First-principles data

formula; space group; system; method; average volume per atom [Å³/atom]; observed
NiIr₇; I4/mmm; -; SG4; 14; -
Ca₂Ag₂PbSn₃; Cm; at 0.5 GPa; DFT-HSE06; 26; -
chalcopyrite ZnGeP2; I-42d; -; DFT-r2SCAN; 20; volume 20.05 Å³/atom (diffraction)
LaZnHfAs₃; P2₁/m; +2.4% uniaxial strain along [001]; DFT-r2SCAN; 23; -
SrLa2S2F4; I4/mmm; -; SevenNet-0+D3(BJ) (machine-learned potential); 18; -
Fe₃RhSi₄; R3; -; PET-OMat-S (machine-learned potential); 12; -
Sr₆AsP₂At₃; C2/m; C2/m order with 33% unlike pairs; PET-MAD-S 1.6 (machine-learned potential); 37; -
Nb₂MoO₈; Cmm2; +1% biaxial strain in the (001) plane; PET-OMAD-S (machine-learned potential); 14; -
Sr₂InBi₅; I4/mmm; started as Fmmm; HSE03; 32; -
Ba₂RuCdO₆; Fm3̄m; -; DFT-PBEsol; 14; -
ordered Cs₀.₅Na₀.₅Br; P4/nmm; +1.5% biaxial strain in the (001) plane; DFT-PBEsol; 38; -
B1 zinc(II) oxide; -; -0.5% uniaxial strain along [111]; DFT-PBEsol; 10; unstrained ZnO (P63mc): volume 11.90 Å³/atom (298 K, diffraction)